{"compound": "molybdenum trioxide-II", "space_group": "P21/m", "system": "-1.5% biaxial strain in the (001) plane", "observed": "unstrained MoO3 (Pnma): refractive index = 2.3", "method": "r2SCAN", "photon energy at which the absorption coefficient reaches 10 μm⁻¹ [eV]": 3.349, "reflectivity at 589 nm [%]": 20.78, "index of refraction n for 589 nm light": 2.675, "optical constant k at λ = 589 nm": 0.000, "index of refraction n for 193 nm light": 1.646, "optical constant k at λ = 193 nm": 1.376}
{"compound": "NaFeO6I", "space_group": "P312", "system": "at 5 GPa", "method": "M08-SO", "photon energy at which the absorption coefficient reaches 10 μm⁻¹ [eV]": 6.229, "reflectivity at 589 nm [%]": 8.684, "index of refraction n for 589 nm light": 1.836, "optical constant k at λ = 589 nm": 0.000, "index of refraction n for 193 nm light": 2.247, "optical constant k at λ = 193 nm": 0.397}
{"compound": "AgYS2O8", "space_group": "C2/m", "system": "on the lattice of AgInS2O8", "method": "HSE06", "photon energy at which the absorption coefficient reaches 10 μm⁻¹ [eV]": 8.173, "reflectivity at 589 nm [%]": 5.805, "index of refraction n for 589 nm light": 1.635, "optical constant k at λ = 589 nm": 0.000, "index of refraction n for 193 nm light": 1.832, "optical constant k at λ = 193 nm": 0.024}
{"compound": "silicon tetrachloride", "space_group": "C2/c", "method": "r2SCAN+D3(BJ)", "photon energy at which the absorption coefficient reaches 10 μm⁻¹ [eV]": 6.891, "reflectivity at 589 nm [%]": 6.892, "index of refraction n for 589 nm light": 1.712, "optical constant k at λ = 589 nm": 0.000, "index of refraction n for 193 nm light": 2.082, "optical constant k at λ = 193 nm": 0.000}
{"compound": "Bi2AlS4I", "space_group": "C2/m", "system": "+2% biaxial strain in the (001) plane, other dimensions held", "method": "HSE06", "photon energy at which the absorption coefficient reaches 10 μm⁻¹ [eV]": 2.937, "reflectivity at 589 nm [%]": 27.70, "index of refraction n for 589 nm light": 3.222, "optical constant k at λ = 589 nm": 0.023, "index of refraction n for 193 nm light": 1.244, "optical constant k at λ = 193 nm": 1.579}
{"compound": "TlPS3", "space_group": "Immm", "method": "rSCAN", "photon energy at which the absorption coefficient reaches 10 μm⁻¹ [eV]": 3.423, "reflectivity at 589 nm [%]": 21.63, "index of refraction n for 589 nm light": 2.739, "optical constant k at λ = 589 nm": 0.020, "index of refraction n for 193 nm light": 1.921, "optical constant k at λ = 193 nm": 1.523}
{"compound": "MgZnGa4O8", "space_group": "Amm2", "observed": "Zn0.5Mg0.5Ga2O4 (alloy, spinel, Fd-3m): refractive index = 2.013 (single crystal, at 300 nm, ellipsometry)", "method": "HSE06", "photon energy at which the absorption coefficient reaches 10 μm⁻¹ [eV]": 5.523, "reflectivity at 589 nm [%]": 9.857, "index of refraction n for 589 nm light": 1.915, "optical constant k at λ = 589 nm": 0.000, "index of refraction n for 193 nm light": 2.192, "optical constant k at λ = 193 nm": 0.268}
{"compound": "lead orthogermanate", "space_group": "I4/mmm", "system": "on the lattice of Ca2GeO4", "method": "PBEsol", "photon energy at which the absorption coefficient reaches 10 μm⁻¹ [eV]": 2.372, "reflectivity at 589 nm [%]": 27.16, "index of refraction n for 589 nm light": 3.177, "optical constant k at λ = 589 nm": 0.020, "index of refraction n for 193 nm light": 2.501, "optical constant k at λ = 193 nm": 2.071}
{"compound": "Al4N3P", "space_group": "Cm", "system": "on the lattice of Ga4N3P", "method": "HSE06", "photon energy at which the absorption coefficient reaches 10 μm⁻¹ [eV]": 4.376, "reflectivity at 589 nm [%]": 17.78, "index of refraction n for 589 nm light": 2.458, "optical constant k at λ = 589 nm": 0.011, "index of refraction n for 193 nm light": 2.862, "optical constant k at λ = 193 nm": 1.449}
{"compound": "CdTiSi2O7", "space_group": "C2", "method": "QSGW", "photon energy at which the absorption coefficient reaches 10 μm⁻¹ [eV]": 6.635, "reflectivity at 589 nm [%]": 7.728, "index of refraction n for 589 nm light": 1.770, "optical constant k at λ = 589 nm": 0.000, "index of refraction n for 193 nm light": 2.281, "optical constant k at λ = 193 nm": 0.013}
{"compound": "Cd3HgS4", "space_group": "Amm2", "system": "+1.5% biaxial strain in the (010) plane, other dimensions held", "method": "PBEsol", "photon energy at which the absorption coefficient reaches 10 μm⁻¹ [eV]": 2.197, "reflectivity at 589 nm [%]": 22.96, "index of refraction n for 589 nm light": 2.770, "optical constant k at λ = 589 nm": 0.410, "index of refraction n for 193 nm light": 2.298, "optical constant k at λ = 193 nm": 1.601}
{"compound": "Hg2ZnSeTe2", "space_group": "P3m1", "system": "at 4 GPa", "method": "TASK", "photon energy at which the absorption coefficient reaches 10 μm⁻¹ [eV]": 2.008, "reflectivity at 589 nm [%]": 30.01, "index of refraction n for 589 nm light": 3.306, "index of refraction n for 193 nm light": 2.098, "optical constant k at λ = 193 nm": 1.912}
{"compound": "MgPbP2", "space_group": "I-42d", "system": "+2.4% uniaxial strain along [001], other dimensions held", "method": "PBEsol", "photon energy at which the absorption coefficient reaches 10 μm⁻¹ [eV]": 1.221, "reflectivity at 589 nm [%]": 35.96, "index of refraction n for 589 nm light": 3.261, "optical constant k at λ = 589 nm": 1.487, "index of refraction n for 193 nm light": 1.311, "optical constant k at λ = 193 nm": 2.344}
{"compound": "CaGaNO", "space_group": "Pca21", "method": "AK13", "photon energy at which the absorption coefficient reaches 10 μm⁻¹ [eV]": 4.844, "index of refraction n for 589 nm light": 1.969, "index of refraction n for 193 nm light": 2.454, "optical constant k at λ = 193 nm": 0.695}
{"compound": "Bi2SeO6", "space_group": "Cmce", "system": "on the lattice of Bi2TeO6", "method": "HSE06", "remark": "doubtful: the result may have an error that comes from the set-up or the analysis", "photon energy at which the absorption coefficient reaches 10 μm⁻¹ [eV]": 2.697}
{"compound": "HCl3", "space_group": "P21/m", "method": "MVS", "photon energy at which the absorption coefficient reaches 10 μm⁻¹ [eV]": 3.459, "reflectivity at 589 nm [%]": 8.017, "index of refraction n for 589 nm light": 1.790, "optical constant k at λ = 589 nm": 0.000, "index of refraction n for 193 nm light": 1.835, "optical constant k at λ = 193 nm": 0.055}
{"compound": "antimonyl iodide", "space_group": "P4/nmm", "method": "HSE03", "photon energy at which the absorption coefficient reaches 10 μm⁻¹ [eV]": 2.874, "reflectivity at 589 nm [%]": 27.06, "index of refraction n for 589 nm light": 3.168, "optical constant k at λ = 589 nm": 0.000, "index of refraction n for 193 nm light": 1.487, "optical constant k at λ = 193 nm": 2.162}
{"compound": "HfSiC2", "space_group": "R3m", "system": "+1.5% uniaxial strain along [0001]", "method": "HSE06", "photon energy at which the absorption coefficient reaches 10 μm⁻¹ [eV]": 2.348, "reflectivity at 589 nm [%]": 31.18, "index of refraction n for 589 nm light": 3.512, "optical constant k at λ = 589 nm": 0.229, "index of refraction n for 193 nm light": 2.366, "optical constant k at λ = 193 nm": 1.655}
{"compound": "MgAl2SnO6", "space_group": "P-3m1", "method": "SCAN0", "photon energy at which the absorption coefficient reaches 10 μm⁻¹ [eV]": 7.159, "reflectivity at 589 nm [%]": 6.949, "index of refraction n for 589 nm light": 1.716, "optical constant k at λ = 589 nm": 0.000, "index of refraction n for 193 nm light": 1.845, "optical constant k at λ = 193 nm": 0.083}
{"compound": "magnesium orthosilicate", "space_group": "P-3m1", "system": "-1.5% uniaxial strain along [1-100]", "observed": "unstrained Mg2SiO4 (forsterite): refractive index = 1.67 (at 589 nm, single value for birefringent crystal)", "method": "HSE12s", "photon energy at which the absorption coefficient reaches 10 μm⁻¹ [eV]": 8.170, "reflectivity at 589 nm [%]": 5.194, "index of refraction n for 589 nm light": 1.590, "optical constant k at λ = 589 nm": 0.000, "index of refraction n for 193 nm light": 1.721, "optical constant k at λ = 193 nm": 0.000}
{"compound": "BeAg2GeTe3S", "space_group": "P1", "system": "on the lattice of BeAg2SnTe3S", "method": "HSE06", "photon energy at which the absorption coefficient reaches 10 μm⁻¹ [eV]": 1.984, "reflectivity at 589 nm [%]": 36.02, "index of refraction n for 589 nm light": 3.732, "optical constant k at λ = 589 nm": 0.969, "index of refraction n for 193 nm light": 2.053, "optical constant k at λ = 193 nm": 1.907}
{"compound": "Zr2SOH2Br2", "space_group": "Pm", "method": "mTASK", "photon energy at which the absorption coefficient reaches 10 μm⁻¹ [eV]": 3.738, "reflectivity at 589 nm [%]": 16.53, "index of refraction n for 589 nm light": 2.370, "optical constant k at λ = 589 nm": 0.000, "index of refraction n for 193 nm light": 2.507, "optical constant k at λ = 193 nm": 1.656}
{"compound": "nitrogen", "space_group": "C2221", "system": "at 1 GPa", "observed": "N2 (solid) at ambient pressure: refractive index = 1.22 (at 488 nm, 60 K)", "method": "r2SCAN+D4", "photon energy at which the absorption coefficient reaches 10 μm⁻¹ [eV]": 8.452, "reflectivity at 589 nm [%]": 3.231, "index of refraction n for 589 nm light": 1.438, "optical constant k at λ = 589 nm": 0.000, "index of refraction n for 193 nm light": 1.583, "optical constant k at λ = 193 nm": 0.000}
{"compound": "Ta2O5", "space_group": "C2/m", "system": "+3% shear strain between [001] and [010]", "observed": "unstrained Ta2O5 (phase not stated): refractive index = 2.28 (at 400 nm)", "method": "PBEsol", "photon energy at which the absorption coefficient reaches 10 μm⁻¹ [eV]": 3.746, "reflectivity at 589 nm [%]": 12.99, "index of refraction n for 589 nm light": 2.127, "optical constant k at λ = 589 nm": 0.000, "index of refraction n for 193 nm light": 1.920, "optical constant k at λ = 193 nm": 1.259}
{"compound": "Sr2SnH8", "space_group": "C2/m", "method": "PBEsol", "photon energy at which the absorption coefficient reaches 10 μm⁻¹ [eV]": 3.238, "reflectivity at 589 nm [%]": 15.45, "index of refraction n for 589 nm light": 2.295, "optical constant k at λ = 589 nm": 0.000, "index of refraction n for 193 nm light": 1.807, "optical constant k at λ = 193 nm": 1.433}
{"compound": "Ba2BiSbO6", "space_group": "R-3", "system": "-1% biaxial strain in the (0001) plane", "method": "r2SCAN", "photon energy at which the absorption coefficient reaches 10 μm⁻¹ [eV]": 3.321, "reflectivity at 589 nm [%]": 15.92, "index of refraction n for 589 nm light": 2.328, "optical constant k at λ = 589 nm": 0.000, "index of refraction n for 193 nm light": 2.202, "optical constant k at λ = 193 nm": 0.808}
{"compound": "α-carbon monoxide", "system": "-3.6% uniaxial strain along [001]", "observed": "CO (P213): refractive index = 1.3 (film, at 632.8 nm, 20 K, laser interferometry)", "method": "DD-RSH-CAM", "photon energy at which the absorption coefficient reaches 10 μm⁻¹ [eV]": 12.95, "reflectivity at 589 nm [%]": 1.554, "index of refraction n for 589 nm light": 1.285, "optical constant k at λ = 589 nm": 0.000, "index of refraction n for 193 nm light": 1.316, "optical constant k at λ = 193 nm": 0.000}
{"compound": "LiNbO3-type zinc metagermanate", "space_group": "R3c", "method": "HSE06", "photon energy at which the absorption coefficient reaches 10 μm⁻¹ [eV]": 5.016, "reflectivity at 589 nm [%]": 10.60, "index of refraction n for 589 nm light": 1.965, "optical constant k at λ = 589 nm": 0.000, "index of refraction n for 193 nm light": 2.195, "optical constant k at λ = 193 nm": 0.295}
{"compound": "BaAu2SiS3Se", "space_group": "P1", "method": "r2SCAN", "photon energy at which the absorption coefficient reaches 10 μm⁻¹ [eV]": 2.944, "reflectivity at 589 nm [%]": 22.03, "index of refraction n for 589 nm light": 2.769, "optical constant k at λ = 589 nm": 0.020, "index of refraction n for 193 nm light": 2.013, "optical constant k at λ = 193 nm": 1.727}
{"compound": "C2H3AgClN", "space_group": "P21/m", "method": "DD-PBE0", "photon energy at which the absorption coefficient reaches 10 μm⁻¹ [eV]": 5.998, "reflectivity at 589 nm [%]": 7.310, "index of refraction n for 589 nm light": 1.741, "optical constant k at λ = 589 nm": 0.000, "index of refraction n for 193 nm light": 2.097, "optical constant k at λ = 193 nm": 0.406}
{"compound": "antifluorite magnesium germanide", "space_group": "Fm-3m", "system": "+1% uniaxial strain along [001]", "observed": "unstrained Mg2Ge (Fm-3m): refractive index = 3.9 (at 550 nm, approximate value)", "method": "LDA", "photon energy at which the absorption coefficient reaches 10 μm⁻¹ [eV]": 1.560, "reflectivity at 589 nm [%]": 52.52, "index of refraction n for 589 nm light": 5.876, "optical constant k at λ = 589 nm": 1.492, "index of refraction n for 193 nm light": 0.407, "optical constant k at λ = 193 nm": 2.076}
{"compound": "La3Cu3Sb4", "space_group": "I-43d", "system": "at 4 GPa", "method": "PBEsol", "photon energy at which the absorption coefficient reaches 10 μm⁻¹ [eV]": 1.120, "reflectivity at 589 nm [%]": 54.12, "index of refraction n for 589 nm light": 4.622, "optical constant k at λ = 589 nm": 2.948, "index of refraction n for 193 nm light": 1.183, "optical constant k at λ = 193 nm": 2.270}